Computed values

Formula & Symmetry & Case & experimental value & Theory & Remark & V/N [Å³/atom] \\
\hline
I2 O1 S1 & P2$_1$/m & - & - & r²SCAN+D3(BJ) & - & 31 \\
ZrNi$_2$As$_2$ (zirconium nickel arsenide) & P$\bar{3}$m1 & - & - & r²SCAN+rVV10 & - & 16 \\
hexagonal GeSb4Te7 & P-3m1 & -0.75% uniaxial strain along [11-20] & - & r²SCAN+rVV10 & - & 32 \\
InAlN$_2$ (indium aluminum nitride) & P3m1 & uniaxially strained by -1.5% along [0001] & - & PET-OMat-S (machine-learned potential) & - & 13 \\
CdPbSe$_2$ (cadmium lead selenide) & Pmc2$_1$ & - & - & PET-OMAD-S (machine-learned potential) & - & 32 \\
Ni3In & P63/mmc & +3% biaxial strain in the (11-20) plane & - & PBEsol & - & 13 \\
Hf1 S2 Te2 Zr1 & P$\bar{3}$m1 & biaxially strained by +0.5% in the (0001) plane & - & LDA & - & 24 \\
Y$_3$Ru$_2$Au intermetallic & P4/mmm & - & - & PBEsol & - & 20 \\
SnGe$_4$ (tin germanide) & Imma & biaxially strained by +2.4% in the (100) plane & - & r2SCAN & - & 26 \\
Ta$_5$Mo intermetallic & P$\bar{3}$m1 & - & - & LDA & - & 17 \\
NbMo$_4$Pt$_2$Al intermetallic & P$\bar{4}$m2 & - & - & HISS & - & 15 \\
TaCu$_2$Al$_3$ intermetallic & P4mm & - & - & r2SCAN & - & 14 \\
Al1 As1 Ga2 In1 Sb3 & Amm2 & - & - & r2SCAN & - & 29 \\
ScBiSe$_3$ (scandium bismuth selenide) & P2$_1$/m & - & - & PET-OMAD-S (machine-learned potential) & - & 27 \\
Ba2LaNbO6 & C2/m & - & volume = 16.10 Å³/atom (diffraction) & r²SCAN+D3(BJ)-ATM & - & 16 \\
AlGaSe$_5$ (aluminum gallium selenide) & I$\bar{4}$ & at a pressure of 1.5 GPa & - & PET-OMAD-S (machine-learned potential) & - & 22 \\
HfPt$_2$Te$_6$ (hafnium platinum telluride) & R$\bar{3}$ & - & - & HSE06+D3(BJ) & doubtful: it relaxed to a cell whose proportions differ from the given one's by over 8% & 26 \\
β′-MoO$_3$ & - & - & volume = 13.18 Å³/atom (diffraction) & PBEsol & - & 14 \\
Al5 As2 P3 & R3m & - & - & GFN1-xTB (tight binding) & - & 21 \\
Li$_2$LaAlO$_4$ (lithium lanthanum aluminum oxide) & I$\bar{4}$2m & - & - & r²SCAN+D3(BJ) & - & 11 \\
barium platinate & Cmcm, No. 63 & - & - & r²SCAN+D3(BJ) & - & 14 \\
Cs2TeCl4I2 & I4/mmm & at 4.5 GPa & - & r2SCAN & - & 31 \\
Cs$_2$AgCl$_7$ (cesium silver chloride) & I4/mmm & uniaxially strained by +0.8% along [001] & - & BEEF-vdW & - & 34 \\
Cd$_3$HgZn$_3$Te$_7$ (cadmium mercury zinc telluride) & R3m & - & - & PET-MAD-S 1.6 (machine-learned potential) & - & 32 \\
LN-type ZnTiO$_3$ & - & biaxially strained by -1.5% in the (0001) plane & - & r2SCAN & - & 10 \\
CoNiAgIr intermetallic & Pmm2 & - & - & PET-OMat-S (machine-learned potential) & - & 14 \\
Na3HgF6 & R3 & - & - & PBEsol & - & 15 \\
V$_3$Mo$_2$ intermetallic & R$\bar{3}$m & at a pressure of 6 GPa & - & HSE06 & - & 14 \\
Bi3 Ga3 Se2 Te4 & P$\bar{1}$ & - & - & PBEsol & - & 28 \\
Zn2SnSiAs4 & I-42m & at 0.5 GPa & - & PBEsol & - & 23 \\
AuZn & P213 & - & AuZn (Pm-3m): volume = 15.58 Å³/atom (diffraction) & HSE06 & - & 16 \\
PtCuGa$_4$ intermetallic & P4/mmm & - & - & LAK & - & 17 \\